Within DFT (PBE), monoclinic In₄Al₂P₅As [Pm, no. 6] is found to have a formation energy from the elements of -0.34 eV per atom.

tetragonal GaH₂F [P4/mmm, no. 123] was studied in DFT (PBEsol), where its V/N equals 11.4 Å^3/atom.

orthorhombic Fe₂AgCo [Cmmm, no. 65] was studied in DFT-LDA, where its density of states within about 0.2 eV of the Fermi energy equals 0.696 states/eV per atom, its spin polarisation near the Fermi level equals -45.44 % and its maximum spin magnetic moment on a single atom equals 2.644 μ_B.

monoclinic Ba₂BiPbO₆ [C2/m, no. 12] was studied in DFT (PBEsol), where its formation energy from the elements equals -1.89 eV per atom.

Within PET-MAD-S 1.6 (machine-learned potential), B1 MgTe is found to have a G_VRH of 31.65 GPa, a Young's modulus E in the Hill approximation of 76.97 GPa, an isotropic Poisson ratio (VRH) of 0.216, a polycrystalline longitudinal sound velocity of 4.274 km/s, a shear sound speed (polycrystalline) of 2.573 km/s and a Debye temperature from elastic constants of 284.6 K.

Experimentally, PdSn4 (Ccce) has a formation enthalpy of -135 kJ/mol. Within DFT (PBE), orthorhombic PdSn₄ [Ccce, no. 68] (remark: doubtful: it includes the strain energy of another functional's geometry) is found to have a formation energy from the elements of -0.21 eV per atom.

NaYBi6 [P4/mmm] (+0.75% uniaxial strain along [001]) was studied in DFT-LDA, where its density of states within about 0.2 eV of the Fermi energy equals 0.470 states/eV per atom, its energy difference ΔE with respect to the unstrained lattice equals 0.054 meV atom⁻¹ and its uniaxial stress σ (positive in tension) equals 0.171 GPa.

orthorhombic Pb₂SnTiO₆ [Pmm2, no. 25] (shear strain of +6.75% between the [100] and [001] directions) was studied in r2SCAN+rVV10, where its electron effective mass equals 0.84 m_e.

Within rev-vdW-DF2, orthorhombic NiHgO₄ [Amm2, no. 38] is found to have a formation energy from the elements of -0.17 eV per atom.

trigonal TiSn₃S₅Se₃ [P3m1, no. 156] (+2.4% [11̄00] uniaxial strain) was studied in PET-OMAD-S+D3(BJ) (machine-learned potential), where its energy difference ΔE with respect to the unstrained lattice equals 4.083 meV atom⁻¹ and its uniaxial stress σ (positive in tension) equals 2.545 GPa.

Within WC, TlCdI3 [Cmcm] (on the lattice of TlGeI3) is found to have a calculated energy band gap of 1.96 eV.

Within HSE06@PBE, orthorhombic MgGaAlO₄ [Imma, no. 74] (ε_biax = +3% in the (001) plane, all other strains zero) is found to have a calculated Eg^dir of 5.095 eV.

Within MEAM (force field), rhombohedral CoAl [R3̄m, no. 166] (ε_biax = -0.5% in the (0001) plane) is found to have an energy difference ΔE with respect to the unstrained lattice of 0.288 meV atom⁻¹ and a mean in-plane normal stress in the tension-positive convention of -0.692 GPa.

Within r2SCAN meta-GGA, a sheet of WZrTe4 (remark: doubtful: it includes the strain energy of another functional's geometry) is found to have a formation energy from the elements of -0.43 eV per atom.

Within DFT-LDA, CaMgCo2Al8 [Cmmm] (+2% biaxial strain in the (001) plane, other dimensions held) is found to have a density of states within about 0.4 eV of the Fermi energy of 0.286 states/eV per atom, an energy difference ΔE with respect to the unstrained lattice of 7.725 meV atom⁻¹ and a mean in-plane normal stress in the tension-positive convention of 3.486 GPa.

TiTaCSi [R3m] was studied in MACE-MPA-0 (machine-learned potential), where its bulk modulus B equals 166 GPa.

monoclinic NbW₃S₅Se₃ [Pm, no. 6] (ε_biax = +1.5% in the (001) plane) was studied in GFN1-xTB (tight binding), where its density of states within about 0.4 eV of the Fermi energy equals 0.365 states/eV per atom.

Within MACE-MPA-0 (machine-learned potential), hexagonal ScGaO₃ [P6₃/mmc, no. 194] (-2% [0001] uniaxial strain) is found to have an energy difference ΔE with respect to the unstrained lattice of 2.326 meV atom⁻¹ and a uniaxial stress σ (positive in tension) of -3.263 GPa.

Within DFT (PBEsol), trigonal PtCuAl₂ [P3m1, no. 156] is found to have a calculated energy band gap of 0.00 eV.

Within SevenNet-0 (machine-learned potential), Fe2Co3Ni3 [Pmmm] (+3% biaxial strain in the (001) plane) is found to have an energy difference ΔE with respect to the unstrained lattice of 8.607 meV atom⁻¹ and a mean in-plane normal stress in the tension-positive convention of 3.899 GPa.

body-centered cubic Nb (at 4 GPa) was studied in LAK, where its density of states within about 0.2 eV of the Fermi energy equals 1.485 states/eV per atom and its average vF equals 5.623 10⁵ m/s.

tetragonal CaMnO₃ [I4/mcm, no. 140] was studied in DFT (PBEsol) (remark: doubtful), where its electron effective mass equals 0.38 m_e.

Within r2SCAN+rVV10, hexagonal NbMoS₄ [P6̄m2, no. 187] is found to have a formation energy from the elements of -1.13 eV per atom.

B2 TiAl [Pm3̄m, no. 221] was studied in AM05, where its V/N equals 15.8 Å^3/atom.